First-principles data

According to DFT-PBEsol, rock-salt BaS (+1% biaxial strain parallel to (001)) (remark: without LO-TO splitting) has a maximum zone-center phonon frequency (no LO-TO splitting) of 155 cm^-1. Measurements on unstrained BaS (Fm-3m) find a highest zone-centre phonon of 150 cm⁻¹ (infrared reflection TO mode).
According to HSE06@PBE, Sn (Fd3̄m) (pressure: 8 GPa) (remark: doubtful: the step to a band edge, which was taken from another method's bands, may not hold here) has a calculated min. direct gap of 0.836 eV. Experiment gives Sn (α, Fd-3m) at ambient pressure a band gap of 0.0 eV (300 K).
According to RPBE, BaPbOS (R3m) (under uniaxial strain of -2% in the [0001] direction) (remark: doubtful) has a harmonic average of the effective mass of holes over crystal directions of 0.836 m_0.
According to SevenNet-l3i5 (machine-learned potential), MgZr2O5 (Cmcm) has an arithmetic mean of the Voigt and Reuss shear moduli of 56.67 GPa and a Young's modulus (Voigt–Reuss–Hill average) of 149.8 GPa.
According to DFT-PBEsol, Ge₂Sb₂SeTe₄ (Cm) (+1.6% (001) biaxial strain, out-of-plane dimension fixed) has a mean distance to the closest neighbouring atom of 2.794 Å, a shortest Sb nearest-neighbour distance of 2.902 Å and a longest Sb bond length in the first coordination shell of 3.157 Å.
According to GW (G₀W₀@PBE), epsilon-FeSi (P2₁3) (under uniaxial strain of -3% in the [001] direction) (remark: doubtful: the step to a band edge, which was taken from another method's bands, may not hold here) has a calculated bandgap energy of 0.1 eV. In the lab, unstrained FeSi (P213) shows a band gap of 0.06 eV (electrical transport).
At the PET-MAD-S 1.6+D3(BJ) (machine-learned potential) level, GeSiO4 (I41md) shows a volume per atom of 8 Å^3/atom.
According to DFT-r2SCAN, Ge₂PbC₃ (P3m1) (ε = -2.25% along [0001], all other strain components zero) has a density of states within about 0.2 eV of the Fermi energy of 0.094 states/eV per atom, an E(ε) − E(0) of 6.518 meV/atom and a uniaxial normal stress (compression negative) of -6.806 GPa.
According to PET-MAD-S 1.6 (machine-learned potential), In₂AlP₂Sb (P3m1) has a formation energy from the elements of -0.3 eV per atom.
According to DFT-PBEsol, InGaN2 (Cm) has a length of lattice vector a of 22.64 Å, a cell length b of 3.349 Å, a unit cell dimension c of 5.833 Å, a mass density of 6.606 g/cc, a mean distance to the closest neighbouring atom of 2.002 Å and a conventional-cell β of 104.9 degrees.
At the DFT (LDA) level, MnTe (P6₃/mmc) (under uniaxial strain of +2% in the [112̄0] direction) (remark: not the ground state) shows a net spin moment of 1.7 μB/atom.
At the DFT-PBE level, MgCd₂Se₃ (P3m1) (P3m1 chemical order, 17% hetero-pairs) shows an E_rel (reference: P3m1 ordering, 33% unlike pairs) of -0.567 meV/atom.